Computed values

According to GGA-PBEsol, face-centered cubic Ti has a volume of 17 Å³/atom. Experimentally, Ti (P63/mmc) has a volume of 17.66 Å³/atom (diffraction).

According to MACE-MPA-0 (machine-learned potential), ZrTiO$_{2}$S$_{2}$ (Cmmm, No. 65) has a volume of 16 Å³/atom.

At the GGA-PBEsol level, FeCoB$_{2}$ (P2$_{1}$/m, No. 11) (+2.4% biaxial strain parallel to (010)) shows a volume of 8 Å³/atom.

According to PET-OMat-S (machine-learned potential), Ni$_{6}$In$_{2}$BiSb (Pmm2, No. 25) (-1% biaxial strain parallel to (100)) has a volume of 16 Å³/atom.

According to GGA-PBE, La$_{2}$YLuO$_{6}$ (P3m1, No. 156) (ordering with P3m1 symmetry, 40% of pairs unlike) has a volume of 15 Å³/atom.

According to MACE-MPA-0 (machine-learned potential), CuGaC2O6 (R-3) has a volume of 10 Å³/atom.

At the PET-OMat-S+D3(BJ) (machine-learned potential) level, In2SeS (P-6m2) shows a volume of 28 Å³/atom.

At the GGA-PBEsol level, ZrMoSi4 (P2) shows a volume of 15 Å³/atom.

At the PET-OMAD-S (machine-learned potential) level, TaVC$_{2}$ (P$\bar{6}$m2, No. 187) shows a volume of 10 Å³/atom.

At the GGA-PBE level, RhCu (Pm$\bar{3}$m, No. 221) shows a volume of 13 Å³/atom.

At the r²SCAN level, Li2TaNbO6 (R3) (+0.8% biaxial strain in the (0001) plane) shows a volume of 11 Å³/atom.

At the PET-OMAD-S (machine-learned potential) level, InGa$_{2}$SbAs$_{2}$ (P3m1, No. 156) shows a volume of 26 Å³/atom.

According to GGA-PBEsol, Be (P63/mmc) (at 8 GPa) has a volume of 7 Å³/atom. When Be (P63/mmc) at ambient pressure is measured, the volume is 8.11 Å³/atom (diffraction).

At the GFN1-xTB (tight binding) level, Si$_{3}$Ge$_{5}$ (P$\bar{4}$3m, No. 215) (-0.5% biaxial strain parallel to (001)) shows a volume of 23 Å³/atom.

At the PET-OMat-S (machine-learned potential) level, Co$_{4}$HfZrSi$_{4}$ (Cmmm, No. 65) shows a volume of 13 Å³/atom.

According to GGA-PBEsol, antiperovskite TlTi₃N has a volume of 14 Å³/atom.